DFT results

crystal	space group	system	experiment	theory	remark	result
Ni2SiGe	Pmc21	(010) surface, 5.7 Å film	-	GGA-PBE	-	DOS near E<sub>F</sub> (about ±0.2 eV) 0.656 states/eV per atom
Cd<sub>2</sub>SeTe	P3m1, No. 156	(11-20) slab, 6.7-Å-thick slab	-	HSE06@PBE	-	computed smallest direct gap 2.375 eV
Cs<sub>2</sub>AgAuO<sub>2</sub> (cesium silver gold oxide)	Fmmm, No. 69	-	-	GGA-PBEsol	-	G<sub>VRH</sub> 9.45 GPa; isotropic Young's modulus in the Voigt–Reuss–Hill (VRH) scheme 25.22 GPa; highest zone-center phonon frequency of the computed cell 537.9 1/cm; energy relative to the composition-weighted average of CsAuO and CsAgO in their I4/mmm forms -7.149 meV/atom; ν<sub>VRH</sub> 0.335; isotropic aggregate V<sub>P</sub> 2.443 km s⁻¹
NbMo₂ReS₈	Pm	two-dimensional crystal, 1-layer-thick film	-	PBE+D3(BJ)	-	enthalpy of formation -0.90 eV atom⁻¹
Sc<sub>3</sub>Al<sub>2</sub>N<sub>5</sub> (scandium aluminum nitride)	C2/m, No. 12	(100) slab, 10.4-Å-thick slab	-	GGA-PBE	-	nearest-neighbor distance averaged over all atoms 2.038 Å; geometric slab thickness excluding atomic radii 9.666 Å; shortest interatomic distance 1.859 Å
Ta3NbC4	Pm-3m	Hf substituting for Nb, 1 in 4	-	DFT-LDA	-	DOS near E<sub>F</sub> (about ±0.4 eV) 0.333 states/eV per atom
Sn<sub>2</sub>Si<sub>3</sub>C<sub>4</sub>Ge	Cm, No. 8	neutral antisite C on the Si sublattice (next to 4 C), 30-atom supercell, referenced to the pure elements	-	GGA-PBE	-	ΔE<sub>f</sub> 4.67 eV
In<sub>3</sub>Al<sub>3</sub>SbP<sub>2</sub>As<sub>3</sub>	P31m, No. 157	-	-	PET-OMat-S+D3(BJ) (machine-learned potential)	-	enthalpy of formation -0.25 eV atom⁻¹
TiZrO4	P21/c	-	TiZrO4 (alloy, Pbcn): formation enthalpy = -2024 kJ/mol, or -3.497 eV/atom (298 K, oxide-melt solution calorimetry)	GGA-PBE	doubtful: it includes the strain energy of another functional's geometry	enthalpy of formation -3.18 eV atom⁻¹
Pb<sub>3</sub>ZrTi<sub>2</sub>O<sub>9</sub> (lead zirconium titanium oxide)	Pmm2, No. 25	neutral vacant Ti site, 30-site supercell	-	GGA-PBE	-	computed widest DOS gap near the Fermi level E<sub>F</sub> 1.334 eV; computed HOMO-LUMO gap 0.627 eV
HfZr<sub>4</sub>N<sub>5</sub> (hafnium zirconium nitride)	C2/m, No. 12	C incorporated on the N sublattice (site 1 of 3), site fraction 1/15	-	GGA-PBEsol	-	lattice parameter a 5.567 Å; lattice parameter b 3.216 Å; c-axis lattice parameter 13.29 Å; average distance from the impurity site to the 6 nearest atoms 2.270 Å; per-atom volume change ΔV/V<sub>0</sub> 0.544 %
Pt	-	(110) slab, 7.0-Å-thick slab	-	DFT-LDA	-	DOS near E<sub>F</sub> (about ±0.2 eV) 1.957 states/eV per atom